DFT results

HfPtGa in F$\bar{4}$3m
functional: r²SCAN
formation energy: -0.9 eV per atom

Li$_2$CrO$_4$ in Fddd
functional: PBE
V/N: 14 Å3/atom
observed: Li2CrO4 (R-3): volume = 12.68 Å³/atom (diffraction)

kutnohorite CaMn(CO$_3$)$_2$
functional: PBEsol
frontier d-band width W: 1.25 eV
largest hopping integral in the frontier d bands: 0.099 eV
frontier d-level spread: 0.91 eV

Cs3NaRuH6 in R-3m
functional: r²SCAN
V/N: 23 Å3/atom

KCaP in F-43m
functional: r²SCAN
density: 1.99 g/cm3
formation energy ΔE$_{cp}$ relative to the most competing phases: 186 meV per atom
atomisation energy per atom: 2.90 eV per atom

Sc$_2$CS in R$\bar{3}$m
functional: HSE06
calculated bandgap energy: 0.2 eV

ScCrO$_3$ in R3c
functional: PBE
density: 4.50 g/cm3
formation energy ΔE$_{cp}$ relative to the most competing phases: 45 meV per atom
atomisation energy per atom: 6.24 eV per atom

double perovskite Ba$_2$ZnMoO$_6$
functional: r2SCANh
V/N: 13 Å3/atom